Cu3CTe [Pmmm]
functional: PBE
density of states within about 0.2 eV of the Fermi level: 0.677 states/eV per atom

β-MnO₂
functional: PBEsol
density of states within about 0.2 eV of the Fermi level: 0.245 states/eV per atom
largest spin moment on one atom: 2.421 μB
lab value: ordered moment = 2.34 μB (rutile, for Mn, neutron scattering)